DFT results

1. Co₃Pt₂Fe₃ (R3̄m): AM05 (remark: doubtful: it includes the strain energy of another functional's geometry) E_f 0.06 eV/atom
2. Hf4NbC5 (I4/m): DFT-PBEsol E_f -0.95 eV/atom
3. Sn₃Ni₂ (P3̄m1): DFT-HSE06 (remark: doubtful: it includes the strain energy of another functional's geometry) E_f -0.09 eV/atom
4. Mg2LaAu2Ga2 (R-3m): SCAN+rVV10 E_f -0.80 eV/atom
5. D0a NbNi₃: r²SCAN-L E_f -0.29 eV/atom; vs measured: formation enthalpy = -130 kJ/mol (give or take 0.049, by calorimetry)
6. Ga5Al2N7 (Imm2), Imm2 order with 29% unlike pairs: DFT-PBEsol E_f -0.87 eV/atom
7. BeZnSe2 (Cc): DFT-PBEsol (remark: doubtful: it relaxed to a cell whose proportions differ from the given one's by over 8%) E_f -0.72 eV/atom
8. Ag₂MgGeS₂Se₂ (Fmm2): DFT-PBEsol E_f -0.47 eV/atom
9. CrRh2S4 (Fd-3m): DFT-r2SCAN E_f -0.64 eV/atom
10. Mn2Co3Ga (P-3m1): MACE-MPA-0 (machine-learned potential) E_f -0.18 eV/atom
11. AuSnBi (Fddd): DFT-PBEsol E_f -0.06 eV/atom
12. Sn₃Ge₅ (P4̄3m): DFT (LDA) E_f 0.05 eV/atom
13. Fe₃Ni (P4/mmm): MACE-MPA-0 (machine-learned potential) E_f 0.02 eV/atom
14. WVS₂Se₂ (P6̄m2): DFT-PBEsol (remark: doubtful: it includes the strain energy of another functional's geometry) E_f -0.77 eV/atom
15. Ti₂Mn₂Ni₂GaAl (P4̄m2): DFT (LDA) E_f -0.44 eV/atom
16. C₆H₄S₄ (P2₁/c): r²SCAN+D3(BJ) E_f 0.12 eV/atom